Calculations on Ra2YMoO6 (Fm-3m) with r2SCAN yield an a of 8.475 angstrom.

Calculations on Bi at the Ge position (Bi(Ge)) in monoclinic GeHfNa2Se4 (No. 10) (1 out of 4) with r2SCAN yield an a of 7.007 angstrom, a length of lattice vector b of 3.939 angstrom, a unit-cell edge length c of 7.204 angstrom, a ⟨d⟩ from the doped site to its 6 NNs of 2.887 angstrom and a change in average atomic volume of 1.371 %.

Calculations on Ti at the Zr position (Ti(Zr)) (site 2 of 2) in trigonal hafnium zirconium chromium nitride (Hf2Zr3CrN6) (No. 164) (1 out of 9) with PBEsol yield an a of 3.168 angstrom, a unit-cell edge length c of 15.13 angstrom, a ⟨d⟩ from the doped site to its 6 NNs of 2.192 angstrom and a change in average atomic volume of -1.102 %.

Calculations on iron(III) vanadate-IV with PBEsol (remark: not the ground state) yield an a of 4.468 angstrom, a length of lattice vector b of 5.495 angstrom, a unit-cell edge length c of 4.762 angstrom, a ρ_calc of 4.851 g/cm^3, a nearest-neighbor distance averaged over all atoms of 1.806 angstrom and a β angle of the conventional unit cell of 90.50 °. Experiment gives it a = 4.511, b = 5.527, c = 4.851 Å (on the paper's own axes). Experiment gives FeVO4 (P-1) a density of 3.68 g/cm³.

Calculations on B1 yttrium monobismuthide with PBEsol yield an a of 6.238 angstrom, a ρ_calc of 8.149 g/cm^3, a nearest-neighbor distance averaged over all atoms of 3.119 angstrom and an average bond length from Y to its 6 closest atoms of 3.119 angstrom. When YBi (Fm-3m) is measured, a = 6.256 Å (NaCl type).

With r2SCAN+D3(BJ), we obtain for Al substituting for Sn (site 4 of 4) in Sn4S6SeTe (P3m1) (1 in 16) an a of 3.712 angstrom, a unit-cell edge length c of 24.02 angstrom, a ⟨d⟩ from the doped site to its 6 NNs of 2.485 angstrom and a change in average atomic volume of -2.243 %.

With r2SCAN, we obtain for Pt substituting for Ag (next to 2 Ag, 4 Al and 6 Zn) in Ag3Zn4Al2 (C2/m) (1 in 12) (remark: doubtful: the k-mesh, or the interpolation on it, may be too coarse) an a of 12.10 angstrom, a length of lattice vector b of 3.899 angstrom and a unit-cell edge length c of 6.233 angstrom.

With PBEsol, we obtain for Al at the Co position (Al(Co)) in inverse Heusler CoFe2Ge (1 out of 8) an a of 5.655 angstrom, a ⟨d⟩ from the doped site to its 8 NNs of 2.509 angstrom and a change in average atomic volume of 1.452 %.